Computed values

Crystal	Symmetry	Theory	Volume [Å³/atom]	lab value
AgCu₂TaTe₂S₂	Cmm2	r2SCAN	25.8	-
Re₅RuN₂	Pmc2₁	r2SCAN	12.1	-
Ba₂CdZrO₅	Ima2	r2SCAN	16.9	-
Mn₄Al₅Si₃	Cm	r2SCAN	12.2	-
Sc5Ta2C6F2	R-3m	r2SCAN	12.2	-
Zn₈Ga₄NbSb₃N₁₆	P1	HSEsol	12.1	-
Pt₃Cu₄	R-3m	r2SCAN	13.4	-
TiVO4	P2/m	r2SCAN+U	11.3	-
Gd₄Cr₄SiO₂₀	I4₁/amd	r2SCAN	13.8	-
ThZrBi	P4/nmm	r2SCAN+rVV10	28.0	-
Th2SiC	R-3m	r2SCAN+rVV10	23.0	-
NaY₂PS₂	P-3m1	r2SCAN	22.8	-
Sc₂Rh₃Pb₂	I4/mmm	r2SCAN	19.6	-
Fe₆Ru₇Ga	R-3	r2SCAN	13.1	-
Ru8Al3Ge4Si3	R-3m	r2SCAN	14.1	-
ScIrMo₂O₈	Immm	r2SCAN+U	11.3	-
Ca₄Ni₄CrO₃(PO₄)(P₂O₇)₃	P1	r2SCAN+U	11.5	-
Ti₆Ru₆OsAl	C2/m	r2SCAN	14.3	-
Ta₃S₂	I4/mmm	r2SCAN+rVV10	17.3	Ta3S2 (Aem2): volume 18.05 Å³/atom (diffraction)
Be₃B₂O₃N₂	R3m	r2SCAN	6.4	-
La₂NiAg₂	I4/mmm	r2SCAN	23.1	-
BiMnO(PO4)	P21/c	r2SCAN+U	13.5	volume 13.35 Å³/atom (diffraction)
Li₂ZnSe₂	Pmm2	r2SCAN+rVV10	19.5	-
lithium disilicate	Ccc2	r2SCAN	11.3	volume 11.23 Å³/atom (293 K, diffraction)
Li₇Ag₂Ta₁₅O₄₄	R3	r2SCAN	12.0	-
Mg₁₅BeSi₁₆As₂₄P₈	P1	r2SCANh	22.3	-
Zr₃Ru₄Al₁₂	Cmcm	r2SCAN	15.8	-
Y₁₇Ga₆CmO₃₆	Cm	r2SCAN	13.3	-
CaY₂O₄	Pnma	r2SCAN	13.8	-
CrVN2	P63/mmc	r2SCAN	8.7	-
molybdenum(VI) oxide	I23	r2SCAN	13.4	MoO3 (Pnma): volume 12.68 Å³/atom (293 K, diffraction)
tungsten digermanide	C2/m	r2SCAN	17.0	-